Simulation summary

We ran PET-MAD-S 1.6+D3(BJ) (machine-learned potential) on the Rb-Pt compound Rb₂Pt [Fm3̄m] and found that its V/N is 38.5 Å³/atom.
When the Hf-Zn-Ga compound Hf₂ZnGa₅ [Cmmm] is calculated with r²SCAN, the V/N is 16.8 Å³/atom.
We ran PBEsol on face-centered cubic gold ([110] axis strained uniaxially by +3%) and found that its V/N is 17.1 Å³/atom. Experiment gives unstrained Au (Fm-3m) a volume of 16.96 Å³/atom (diffraction).
We ran r²SCAN on chalcopyrite copper indium disulfide [I4̄2d] and found that its V/N is 21.2 Å³/atom. Experiment gives CuInS2 (I-42d) a volume of 21.20 Å³/atom (diffraction).
We ran HSE06 on beryllium silver lead telluride (BeAg₂PbTe₄) [I4̄2m] and found that its V/N is 31.0 Å³/atom.
When stannite Ag₂ZnSiSe₄ is calculated with PBEsol, the V/N is 23.5 Å³/atom.
When elemental fluorine [R3̄m] (under an applied pressure of 6 GPa) is calculated with PBEsol+D3, the V/N is 10.7 Å³/atom.
We ran MS-PBEl on tantalum tungsten molybdenum nitride (Ta₂W₂MoN₅) [P3m1] and found that its V/N is 10.4 Å³/atom.
When Pb₂Zn₂Se₃Te [Cm] is calculated with PET-OMAD-S (machine-learned potential), the V/N is 28.1 Å³/atom.
We ran rVV10 on BeHF [I2₁2₁2₁] (ε_biax = -2% in the (100) plane) and found that its V/N is 9.9 Å³/atom.
When ordered In₀.₆Al₀.₄N [R3m] is calculated with PET-OMat-S (machine-learned potential), the V/N is 13.8 Å³/atom.
We ran SevenNet-0 (machine-learned potential) on elemental ruthenium [Cmcm] and found that its V/N is 14.0 Å³/atom. As measured, Ru (P63/mmc) has a volume of 13.57 Å³/atom (diffraction).
When the Sr-Ti-Pt-Al compound SrTiPt₂Al [I4̄m2] is calculated with r²SCAN, the V/N is 20.2 Å³/atom.
We ran LDA on Ag2CuAl [Pmmm] and found that its V/N is 14.3 Å³/atom.
We ran PBEsol+U on SrWF6 [P312] and found that its V/N is 17.1 Å³/atom.
We ran r²SCAN on CsK₂ScP₂O₈ [P3̄m1] ([112̄0] axis strained uniaxially by +2.4%) and found that its V/N is 14.9 Å³/atom. Experimentally, unstrained CsK2ScP2O8 (P-3m1) has a volume of 14.72 Å³/atom (293 K, diffraction).
When the Pd-Cu-Sn compound Pd₂CuSn₄ [R3̄m] (ε_biax = +1.6% in the (101̄0) plane) is calculated with PBEsol, the V/N is 20.7 Å³/atom.
When the In-Zr-Cu compound InZrCu₄ [F4̄3m] is calculated with HISS, the V/N is 14.8 Å³/atom.
When hafnium chromium nitride (HfCr₂N) [P4/nmm] is calculated with r²SCAN, the V/N is 11.8 Å³/atom.
We ran N12 on MgZnSi2Sb3P [P1] and found that its V/N is 25.5 Å³/atom.
When Al₄SeS₃H₄ [P1] is calculated with rVV10, the V/N is 19.6 Å³/atom.
We ran SCAN+rVV10 on the Hf-Ag compound HfAg₅ [P4/mmm] and found that its V/N is 17.4 Å³/atom.
When elemental nitrogen [P1̄] is calculated with BEEF-vdW, the V/N is 21.5 Å³/atom.
We ran SevenNet-l3i5 (machine-learned potential) on sodium zinc fluoride (Na₃ZnF₆) [R3] and found that its V/N is 13.7 Å³/atom.